Simulation summary

Within DFT-r2SCAN, tantalum(IV) oxide (TaO2) [Pbca, orthorhombic] (remark: without LO-TO splitting) is found to have a highest optical phonon frequency at Γ of 790 1/cm.
Mo3Ni2O8 [P6_3mc, hexagonal] was studied in r2SCAN+U (remark: without LO-TO splitting), where its highest optical phonon frequency at Γ equals 837 1/cm.
Within DFT-r2SCAN, BaCa2MgSi2O8 [P-3] (remark: without LO-TO splitting) is found to have a highest optical phonon frequency at Γ of 1006 1/cm.
In experiments on Sr2TiO4 (I4/mmm), the highest zone-centre phonon is 578 cm⁻¹ (powder, Raman). Within DFT-r2SCAN, distrontium titanate (Sr2TiO4) [P2_1/c, monoclinic] (remark: without LO-TO splitting) is found to have a highest optical phonon frequency at Γ of 801 1/cm.
Ag2ZnC2O6 [R-3, rhombohedral] was studied in DFT-r2SCAN (remark: without LO-TO splitting), where its highest optical phonon frequency at Γ equals 1375 1/cm.
Within DFT-r2SCAN, In4PdSr [Cmcm, orthorhombic] (remark: without LO-TO splitting) is found to have a highest optical phonon frequency at Γ of 179 1/cm.
MoHfO4 [I4_1/amd, tetragonal] was studied in r2SCAN+U (remark: has imaginary modes; without LO-TO splitting), where its highest optical phonon frequency at Γ equals 699 1/cm.
scandium digermanide (ScGe2) [Cmcm, orthorhombic] was studied in DFT-r2SCAN (remark: without LO-TO splitting), where its highest optical phonon frequency at Γ equals 270 1/cm.
Ge8Se7S [P-1] was studied in r2SCAN+rVV10 (remark: without LO-TO splitting), where its highest optical phonon frequency at Γ equals 286 1/cm.
Within DFT-r2SCAN, pyrochlore lutetium dititanate [Fd-3m, cubic] (remark: has imaginary modes; without LO-TO splitting) is found to have a highest optical phonon frequency at Γ of 802 1/cm.
LaY3Se6 [P21/m] was studied in r2SCAN+rVV10 (remark: without LO-TO splitting), where its highest optical phonon frequency at Γ equals 234 1/cm.
Within DFT-r2SCAN, NiAg2GeS4 [P1, triclinic] (remark: without LO-TO splitting) is found to have a highest optical phonon frequency at Γ of 371 1/cm.
Within r2SCAN+rVV10, Te3Se4 [C2/m, monoclinic] (remark: has imaginary modes; without LO-TO splitting) is found to have a highest optical phonon frequency at Γ of 211 1/cm.
Within DFT-r2SCAN, W2AgYO8 [C2/m, monoclinic] (remark: without LO-TO splitting) is found to have a highest optical phonon frequency at Γ of 938 1/cm.
SrBi2Te4 [R-3m] was studied in r2SCAN+rVV10 (remark: without LO-TO splitting), where its highest optical phonon frequency at Γ equals 148 1/cm.
CdZn2O3 [Cc] was studied in DFT-r2SCAN (remark: without LO-TO splitting), where its highest optical phonon frequency at Γ equals 537 1/cm.